Simulation summary

With DFT-r2SCAN, we obtain for Zr8Pb5C6 [#10] a volume of 19.2 Å³ per atom.

Calculations on Sr4Ca2Hf3O10S2 [#14] with DFT-r2SCAN yield a volume of 16.0 Å³ per atom.

Calculations on MgNb2O4 [#9] with DFT-r2SCAN yield a volume of 11.2 Å³ per atom.

Calculations on Tl4TiS4 [P-1] with r2SCAN+rVV10 yield a volume of 28.0 Å³ per atom.

With r2SCAN+U+rVV10, we obtain for CuRe2O8 [P-1] a volume of 14.5 Å³ per atom.

With DFT-r2SCAN, we obtain for ThSiC2 [P21/c] a volume of 16.8 Å³ per atom.

Calculations on Fe5Te4 [#87] with DFT-r2SCAN yield a volume of 20.2 Å³ per atom.

With r2SCAN+rVV10, we obtain for AcSCl [#166] a volume of 29.2 Å³ per atom.

With r2SCAN+rVV10, we obtain for BeInAl2AsSe4 [#1] a volume of 23.6 Å³ per atom.

With DFT-r2SCAN, we obtain for RbHf4N5 [#160] a volume of 13.3 Å³ per atom.

With DFT-r2SCAN, we obtain for Zr2SnO2 [I4/mmm] a volume of 16.0 Å³ per atom.

With r2SCAN+rVV10, we obtain for barium peroxide [#62] a volume of 16.3 Å³ per atom. In the lab, BaO2 (I4/mmm) shows a volume of 16.33 Å³/atom (diffraction).

With DFT-r2SCAN, we obtain for Ta2Te2O11 [#62] a volume of 11.8 Å³ per atom.

Calculations on Cu2InGaPb4 [#46] with DFT-r2SCAN yield a volume of 23.6 Å³ per atom.

With BEEF-vdW, we obtain for KBiO2 [#15] a volume of 20.8 Å³ per atom. Experimentally, it has a volume of 18.92 Å³/atom (diffraction).

With DFT-r2SCAN, we obtain for Hf [Imm2] a volume of 23.2 Å³ per atom. Experiment gives Hf (P63/mmc) a volume of 22.38 Å³/atom (diffraction).